crystal	symmetry	system	method	remark	result	experiment
Ni3Cr	Pmmm, no. 47	-	TASK	-	electronic density of states near the Fermi level (within about 0.2 eV) 1.287 states/eV per atom; average Fermi velocity 1.903 10⁵ m/s; spin polarisation in the vicinity of the Fermi level 12.42 %; maximum site-projected spin moment 2.770 μB	-
POBr3	Pmn2_1, no. 31	-	r2SCAN+D3(BJ)	-	formation energy per atom -1.0 eV atom⁻¹	POBr3 (Pnma): formation enthalpy -479 kJ/mol (298 K, relative to white phosphorus)
Y3ScGeBiSe2	Pm, no. 6	-	DFT-HSE06	-	average volume per atom 25 Å³/atom	-
scheelite-type ZrSiO4	-	-0.75% biaxial strain in the (110) plane	DFT-PBEsol	-	strain energy per atom 1.600 meV atom⁻¹; mean in-plane stress σ∥ (positive = tensile) -3.144 GPa	-
GaSeO	P1	-	DFT-r2SCAN	without LO-TO splitting	highest-frequency Γ mode without LO–TO splitting 627 cm⁻¹	-
PtCo8	I4/mmm, no. 139	-0.5% uniaxial strain along [110]	DFT-PBEsol	-	total magnetic moment per atom 1.5 Bohr magnetons per atom	-
wurtzite ZnS	P63mc	+2.4% shear strain between [1-100] and [11-20]	DFT (LDA)	-	harmonic mean of the directional hole effective masses 0.443 m0; strain energy per atom 1.207 meV atom⁻¹; shear stress τ 0.875 GPa	unstrained ZnS (P63mc): hole mass 0.49 m_e (in the basal plane, top)
Zr4S6SeTe	P3m1, no. 156	on the lattice of Pt4S6SeTe	r2SCAN+rVV10	-	calculated band-gap energy 0.0 eV	-
rock salt HgO	Fm-3m, no. 225	at 16 GPa	DFT-PBEsol	-	average volume per atom 13 Å³/atom	HgO (Imm2) at ambient pressure: volume 16.13 Å³/atom (diffraction)
Al4SiC4	P6_3mc, no. 186	-	r2SCAN-L	-	average volume per atom 11 Å³/atom	volume 11.20 Å³/atom (298 K, diffraction)
Mo2SSe3	Pmn21	-	DFT (LDA)	doubtful: it includes the strain energy of another functional's geometry	formation energy per atom -0.8 eV atom⁻¹	-
Ga5FeOs4	P4/mmm, no. 123	-	DFT-PBEsol	-	formation energy per atom 0.0 eV atom⁻¹	-